Computed values

When GaAl2N3 (alloy, P63mc) is measured, the band gap is 4.87 eV (film, optical transmittance and reflectance). PBE0@PBE gives GaAl2N3 (P3m1) (-3% biaxial strain in the (0001) plane, other dimensions held) a calculated smallest direct gap of 5.031 eV.

HSE06@PBE predicts that B3NP2 (P3m1) (+0.75% uniaxial strain along [11-20]) has a calculated smallest direct gap of 1.357 eV.

GFN1-xTB (tight binding) predicts that HfSi2N4 (Pm) has a calculated smallest direct gap of 1.695 eV.

GGA-PBEsol gives CsCuBr3 (C2221) (-1% biaxial strain in the (010) plane) a calculated smallest direct gap of 0.354 eV.

r²SCAN+D3(BJ) predicts that La$_2$GeCl$_2$ (#166) has a calculated smallest direct gap of 0.709 eV.

r²SCAN+D3(BJ) predicts that Sn3GeSe8 (P2/m) has a calculated smallest direct gap of 0.399 eV.

As measured, GaN (F-43m) has a band gap of 3.3 eV (zincblende, low temperature). r²SCAN+rVV10 predicts that zinc-blende GaN has a calculated smallest direct gap of 2.128 eV.

HSE gives a sheet of Ga4Se3Te3 a calculated smallest direct gap of 1.339 eV.

r²SCAN predicts that a sheet of MoSe$_2$ has a calculated smallest direct gap of 1.530 eV.

PBE0@PBE predicts that cubic perovskite CaCsF$_3$ (#221) (-1% biaxial strain in the (001) plane) has a calculated smallest direct gap of 10.31 eV.

PBE0 gives Ge5Si3 (P3m1) (at 2 GPa) a calculated smallest direct gap of 1.682 eV.

GLLB-SC gives antifluorite Na2S (Fm-3m) (-0.5% biaxial strain in the (001) plane) a calculated smallest direct gap of 5.618 eV.

HSE06@PBE predicts that a sheet of Sn$_2$HfSSe$_5$ (-0.5% uniaxial strain along a shortest lattice vector) has a calculated smallest direct gap of 1.499 eV.

HSE predicts that a sheet of Sc$_2$SeTe$_2$ (-2.4% uniaxial strain in its plane, at right angles to a shortest lattice vector) has a calculated smallest direct gap of 1.755 eV.

GLLB-SC predicts that InCu$_2$ScO$_4$ (#164) has a calculated smallest direct gap of 2.544 eV.

HSE gives GeC (P63/mmc) a calculated smallest direct gap of 1.140 eV.

r²SCAN predicts that CdCs2SeSO6 (R3m) (P = 4.5 GPa) has a calculated smallest direct gap of 4.426 eV.

HSE06@PBE gives AlB$_2$N$_3$ (#8) (+1% uniaxial strain along [001]) a calculated smallest direct gap of 4.712 eV.

GGA-PBEsol predicts that Hf$_2$PbBaO$_6$ (#123) (+0.8% biaxial strain in the (001) plane) has a calculated smallest direct gap of 3.554 eV.

PBE0@PBE gives ordered AlSe$_{0.5}$S$_{0.5}$ (#160) a calculated smallest direct gap of 3.897 eV.

r²SCAN0 predicts that LiScSTe (Pmm2) (-3% biaxial strain in the (001) plane) (remark: doubtful: the step to a band edge, which was taken from another method's bands, may not hold here) has a calculated smallest direct gap of 1.567 eV.

HSE03 gives In$_2$CuAgS$_4$ (#82) a calculated smallest direct gap of 0.964 eV.

Experiment gives SiO2 (P42/mnm) an optical gap of 8.75 eV (single crystal, 290 K, optical absorption threshold). GGA-PBE predicts that rutile-type SiO$_2$ has a calculated smallest direct gap of 5.028 eV.

rev-vdW-DF2 predicts that HfSSe (#156) has a calculated smallest direct gap of 1.640 eV.